Simulation summary

PBE predicts that the (010) surface of Ti2PtNiSi2 (space group Pmc21) (7.2 Å film) has a WF of 4.2 eV. PBEsol gives the (100) surface plane of AgCu2Ni (space group No. 119) (7.4 Å slab) a WF of 4.7 eV. PW91 gives the (111) surface of L12 Ag3Au (space group Pm-3m) (4.8 Å film) a WF of 4.9 eV. PBEsol predicts that the (0001) surface plane of GaSbV (space group No. 151) (6.9 Å slab) (remark: doubtful) has a WF of 4.2 eV. r2SCAN predicts that the (001) surface of MoFe2B4 (space group Immm) (12.5 Å film) (remark: doubtful) has a WF of 4.4 eV. PBE+D3(BJ) predicts that the (110) surface plane of orthorhombic GeSr2 (4.4 Å slab) has a WF of 1.0 eV. r2SCAN+rVV10 gives the (100) surface plane of Mo3N2W (space group No. 44) (8.4 Å slab) a WF of 4.1 eV. PBE predicts that the (11-20) surface of PtTe2 (space group P-3m1) (8.1 Å film) has a WF of 4.4 eV. Experiment gives PtTe2 (1T, P-3m1) a work function of 4.65 eV (single crystal, (001) face, ultraviolet photoelectron spectroscopy). PBEsol predicts that a (101)-oriented slab of FeNi (roughly 10 Å in thickness, corresponding to a {111} face of the cubic parent) has a WF of 5.1 eV. PBEsol predicts that zirconium-site bismuth (Bi_Zr) in a sheet of Se2Zr (substitution level 1/12) has a WF of 6.1 eV. r2SCAN gives the (010) surface of B33 ZrNi (space group Cmcm) (19.7 Å film) a WF of 3.7 eV. PBE predicts that the (001) surface of rock-salt HfC (space group Fm-3m) (9.2 Å film) has a WF of 3.7 eV. As measured, HfC (Fm-3m) has a work function of 3.4 eV. LDA gives the (11-20) surface plane of hexagonal FeSe (3.8 Å slab) a WF of 5.5 eV. When FeSe (P4/nmm) is measured, the work function is 5.05 eV (on the (001) face, by laser photoemission, on a cleaved crystal). PBE gives the (110) surface plane of Al3CoNi2 (space group No. 123) (8.0 Å slab) a WF of 4.8 eV. r2SCAN gives the (101) surface of Cr2In (space group I4/mmm) (8.6 Å film) a WF of 3.7 eV. PBE predicts that the (010) surface of marcasite-type FeSe2 (space group Pnnm) (5.8 Å film) (remark: doubtful) has a WF of 5.1 eV. PBE predicts that selenium-site phosphorus (P_Se) in a sheet of HfSe2 (12.5% P-doped, at an in-plane biaxial strain of -0.8%) has a WF of 5.8 eV. PBEsol gives the (110) surface plane of GaLi2PTe (space group No. 123) (10.1 Å slab) a WF of 4.6 eV. PBE gives the (110) surface plane of CoRu2Sn (space group No. 225) (6.5 Å slab) a WF of 4.6 eV. r2SCAN gives the (001) surface plane of Ni3Pt (space group No. 12) (8.5 Å slab) a WF of 4.9 eV. PBEsol predicts that the (10-10) surface plane of NiPdSi (space group No. 189) (16.0 Å slab) has a WF of 4.7 eV. RPBE predicts that the (111) surface plane of Ru3Sb (space group No. 221) (4.5 Å slab) has a WF of 4.0 eV. PBEsol gives the (10-11) surface of PtNi2 (space group P-3m1) (10.7 Å film) a WF of 5.2 eV. r2SCAN gives the (010) surface plane of B4FeNi3 (space group No. 38) (7.1 Å slab) (remark: doubtful) a WF of 5.0 eV. PBEsol gives the (0001) surface plane of α-Ti (space group No. 194) (18.6 Å slab) a WF of 4.5 eV. Experiment gives it a work function of 4.45 eV ((0001) face). r2SCAN+D3(BJ) gives the (001) surface plane of fcc Sr (9.0 Å slab) (remark: doubtful: the k-mesh, or the interpolation on it, may be too coarse) a WF of 2.5 eV. Measurements on Sr (fcc, Fm-3m) find a work function of 2.59 eV. LDA gives a (001) film of AlAs (about 8 Å thick, with Sb for the outermost Al) a WF of 4.6 eV. PBE+D3(BJ) predicts that a sheet of Pt2Se3Te (space group P3m1) (3 layers) (remark: doubtful) has a WF of 5.1 eV. PBEsol gives the (10-10) surface plane of AgZn2 (space group No. 194) (13.1 Å slab) a WF of 4.4 eV. PBE gives the (010) surface plane of Al2NbRu3 (space group No. 65) (19.1 Å slab) a WF of 4.7 eV. LDA predicts that the (100) surface plane of CoFe3 (space group No. 51) (4.0 Å slab) has a WF of 4.8 eV. PBE predicts that the (100) surface plane of beta-Sn (space group No. 141) (14.8 Å slab) has a WF of 4.1 eV. Measurements on it find a work function of 4.4 eV ((100) face).